Calculated properties

GGA-PBEsol predicts that willemite-II Si₃N₄ has an a of 6.455 Å, a theoretical density of 3.465 g/cm³, an average nearest-neighbour interatomic distance of 1.747 Å, a shortest bond length from N to its first coordination sphere of 1.747 Å and a maximum first-shell bond length around nitrogen of 1.747 Å. In experiments on Si3N4 (phase not stated), the density is 3.1 g/cm³ (bulk).
MACE-MPA-0 (machine-learned potential) gives BaSrTi2O6 [Fm-3m] (-0.75% biaxial strain in the (111) plane) a strain energy of 1.679 meV/atom and a mean biaxial stress (tension positive) of -2.860 GPa.
GGA-PBEsol gives CdCr₂S₄ thiospinel (AFM, alternating (001) planes) an average volume per atom of 19 Å^3/atom. In the lab, CdCr2S4 (Fd-3m) shows a volume of 19.05 Å³/atom (diffraction).
GGA-PBEsol gives BaCuGaH6 [F-43m] an E_f of -0.1 eV per atom.
r²SCAN predicts that HfSi₂ [P6/mmm, no. 191] has a density of states within about 0.2 eV of the Fermi energy of 0.496 states/eV per atom, an average band velocity magnitude at E_F of 7.917 10⁵ m/s and a relative total energy (Cmcm phase taken as zero) of 431.7 meV/atom.
GGA-PBEsol gives CdCoF₄ [Cmmm, no. 65] an average volume per atom of 13 Å^3/atom.
DFT-LDA predicts that a sheet of HfVSe4 has a work function of 5.5 eV.
GGA-PBEsol gives Mg2Hg3Se5 [Imm2] a calculated minimum direct band gap of 0.216 eV.
rSCAN predicts that AgScSe₂ [P4/mmm, no. 123] has a density of states within about 0.2 eV of the Fermi energy of 0.318 states/eV per atom and an average band velocity magnitude at E_F of 4.913 10⁵ m/s.
GGA-PBE gives Zn₂SSe [P3m1, no. 156] ((0001) in-plane biaxial strain of +1%) a lattice strain perpendicular to the (0001) planes of -0.575 %.
DFT-LDA gives Co₂ZrSi₂ [I4/mmm, no. 139] (ε_[110] = -2.25%, uniaxial) (remark: without LO-TO splitting) a top zone-centre optical mode of 523 cm^-1.
PBE+D4 gives B1 AlN (+1.6% (111) biaxial strain, out-of-plane dimension fixed) (remark: without LO-TO splitting) a top zone-centre optical mode of 443 cm^-1. In experiments on AlN (F-43m), the highest zone-centre phonon is 646 cm⁻¹ (film, infrared spectroscopic ellipsometry).